Simulation summary

SiO2 (P6322) (+1.12% shear strain between [11-20] and [1-100]) was studied in WC, where its theoretical E_gap equals 5.76 eV. As measured, unstrained SiO2 (amorphous, fused silica) has a band gap of 9.0 eV (298 K). trigonal Tl2Se (P-3m1, trigonal) was studied in vdW-DF3-opt1, where its theoretical E_gap equals 0.00 eV. Within PBEsol+DMFT, orthorhombic Hf2CoN (Cmcm, orthorhombic) is found to have a theoretical E_gap of 0.00 eV. HfSnTe3S (P-1) was studied in HSE12s, where its theoretical E_gap equals 0.00 eV. Within DFT-HSE06, AgCu2Zn4 (I4/mmm) is found to have a theoretical E_gap of 0.00 eV. orthorhombic Pb3SnS2Se2 (Cmmm, orthorhombic) was studied in WC, where its theoretical E_gap equals 0.00 eV. InAlTe2 (Cm) was studied in GW (G0W0 from r2SCAN), where its theoretical E_gap equals 1.05 eV. Within DFT-HSE06, rhombohedral In5NAs3Sb (R3m, rhombohedral) is found to have a theoretical E_gap of 0.00 eV. Sc2SbS (P-6m2) was studied in optPBE-vdW, where its theoretical E_gap equals 0.00 eV. Within DFT-HSE06, orthorhombic In3TiAl2Sb6 (Pmm2, orthorhombic) (remark: doubtful) is found to have a theoretical E_gap of 0.83 eV. rhombohedral PdTe (R3m, rhombohedral) was studied in optB88-vdW, where its theoretical E_gap equals 0.00 eV. When PdTe (NiAs type, P63/mmc) is measured, the band gap is 0 eV (a metal, no gap). half-Heusler YPtSb was studied in DFT-HSE06, where its theoretical E_gap equals 0.77 eV. In the lab, YPtSb (F-43m) shows a band gap of 0.16 eV (high-temperature resistivity).